Computed values

8-nm-thick Ga18In18N36 containing Ba–O pairs was studied in VASP (PBE+U), where its trap energy measured from the top of the valence band equals 0.6068 eV and its electron capture barrier equals 0.234 eV. příbramite (copper antimony diselenide) was studied in r2SCAN, where its net magnetization equals 0.00 μB per atom. YAgSe2 in Pnma was studied in r²SCAN+rVV10, where its cell volume per atom equals 25.2 Å³ per atom. Within r2SCAN, Tm3Co11B4 in P6/mmm (remark: 4f moments left out; the magnetic order is undecided) is found to have a maximum local magnetic moment of 1.95 Bohr magnetons, a μ_0M_s of 0.59 T, a Fermi-level spin polarization magnitude of 54 % and an energetic preference for ferromagnetism over the lowest-lying alternative ordering of 2 meV per magnetic atom. When Tm3Co11B4 (phase not stated) is measured, the saturation moment per atom is 0.479 μB (4.2 K, at 4 T). Mg2ZnF6 in P42/mnm was studied in HSE06, where its calculated Eg (direct) equals 8.27 eV. TiC on nitride planes Al·Al·Al·Al·Al·Al·Al·Al·Al·Al·Al on GaN at −1% strain was studied in our DFT code (LDA) (remark: planes in order from the GaN), where its sheet carrier density ns equals 9.48 10¹²/cm², its mean energy barrier height equals 2.25 eV, its minimum nitride-plane buckling equals 0.57 Å, its 2DEG depth equals 14.0 Å and its subband splitting energy equals 0.298 eV. cubic GaN, doped with 10^16.2 cm⁻³ Mg and 10^19 cm⁻³ In, grown at 1050 °C with anion share 1 and 10^0 bar of hydrogen was studied in VASP (PBEsol) (remark: hydrogen from H2 or its compound with the anion, whichever gives it the lower chemical potential), where its acceptor ionisation energy equals 0.127 eV. the Au3Pd/Re(0001) surface (T = 100 °C) was studied in RPBE, where its center of the d band equals -3.82 eV and its lowest second-layer exchange energy equals 0.53 eV. Within r²SCAN+rVV10, CuPO4 (011) in C2/c is found to have a γ_surf of 0.99 J/m2. Li2BeSiO4 in I-4 was studied in r2SCAN, where its net magnetization equals 0.00 μB per atom. Within r2SCAN, the (001) surface of LaCuC in P42/mmc is found to have a work function of 1.68 eV. Within r2SCAN, elpasolite-type Rb2NaAlF6 is found to have a calculated density of 3.93 g/cc, a decomposition energy ΔEd (compound minus competing phases) of -46 meV atom⁻¹ and a cohesive energy Ec of 4.60 eV/atom. Bi2CuFeO6 in R3 was studied in r²SCAN+U, where its enthalpy of formation equals -1.27 eV/atom. Within r2SCAN, europium disilicide in P6/mmm is found to have a Wulff shape elongation of 1.13, a Wulff shape flatness of 1, an area-weighted mean surface energy from the Wulff construction of 0.68 J/m2, a ΔEf (5 nm particle) of -0.417 eV/atom and an equilibrium morphology sphericity of 0.93. The (10-11) surface of K2Pd3As in R-3m (another cut) was studied in r2SCAN, where its γ_surf equals 0.54 J/m2. Within r2SCAN, ScBeSi in I41md is found to have a cell volume per atom of 15.1 Å³ per atom. Ba3SbI3 in R3c was studied in r²SCAN+rVV10, where its net magnetization equals 0.00 μB per atom. Sc2OsIr in Fm-3m was studied in r2SCAN, where its enthalpy of formation equals -0.77 eV/atom. CeNiC2 in Amm2 was studied in r2SCAN, where its enthalpy of formation equals -0.34 eV/atom. Within r²SCAN+rVV10, SrBNCl2 in P321 is found to have a net magnetization of 0.00 μB per atom. Within r2SCAN, ZrGa3 in I4/mmm is found to have an enthalpy of formation of -0.51 eV/atom. EuZn2As2 in P-3m1 (face: (0 0 1)) was studied in PET-OMat, on slabs that it relaxed and DFT didn't, where its weighted surface energy of the Wulff shape (slabs relaxed by MLIP only) equals 0.38 J/m2, its area fraction of the dominant facet family in the Wulff shape (slabs relaxed by MLIP only) equals 83 %, its flatness of the Wulff construction from ML-relaxed slabs without DFT relaxation equals 1.06, its Wulff shape elongation (slabs relaxed with an MLIP only) equals 1, its sphericity of the equilibrium crystal shape (MLIP-only slab relaxation) equals 0.84 and its {001} facet fraction in the Wulff construction (MLIP-relaxed slabs, no DFT relaxation) equals 17 %. Cs3Re3S4I4 in Fm-3m was studied in r²SCAN+rVV10, where its net magnetization equals 0.00 μB per atom. Within r2SCAN, CaAcAgSi2 in Cmcm is found to have an enthalpy of formation of -0.56 eV/atom. Within PBE, dicobalt phosphide (331) in Fm-3m (non-spin-polarized) is found to have a work function of 4.58 eV. Within r²SCAN+rVV10, KCd4P3 in R-3m is found to have a cell volume per atom of 24.1 Å³ per atom. As measured, it has a volume of 24.20 Å³/atom (200 K, diffraction). Within PBE, the (0001) surface of BaYAu2Ge2 in P-6m2 is found to have a γ_surf of 0.56 J/m2. BiCdO2Cl in Cmcm was studied in r²SCAN+rVV10, where its splitting between the top two valence bands at the VBM equals 0.28 eV, its smallest splitting between the lowest and next conduction bands near the conduction band minimum equals 1.02 eV and its closest approach in energy of the top valence band to the next lower band around the VBM equals 0.21 eV. Ta2N3F in C2/m was studied in PET-OMat, on slabs that it relaxed and DFT didn't, where its weighted surface energy of the Wulff shape (slabs relaxed by MLIP only) equals 0.52 J/m2, its area fraction of the dominant facet family in the Wulff shape (slabs relaxed by MLIP only) equals 63 %, its flatness of the Wulff construction from ML-relaxed slabs without DFT relaxation equals 3.01, its Wulff shape elongation (slabs relaxed with an MLIP only) equals 1.23 and its sphericity of the equilibrium crystal shape (MLIP-only slab relaxation) equals 0.70. Mg-doped InP (10^18.4 cm⁻³) grown at 1000 °C with an anion share of 0.7 was studied in HSE (33% exact exchange) defect calculations, where its acceptor ionisation energy equals 0.0331 eV. Within VASP (HSE06), a two-thirds H-terminated, one-third I-terminated Si(111) surface held at −3% strain is found to have an ionisation energy of 5.04 eV and a vacuum level relative to the conduction band minimum of 4.24 eV. Within our DFT code (LDA), NbC on nitride planes Al·Al·Al·Al·Al·Al·Al·Al·Al·Al·Al on GaN at −2.4% strain, In in channel plane 4 (remark: planes in order from the GaN) is found to have a sheet carrier density ns of 18.2 10¹²/cm², a mean energy barrier height of 2.28 eV, a minimum nitride-plane buckling of 0.59 Å, a 2DEG depth of 7.81 Å and a subband splitting energy of 1.20 eV.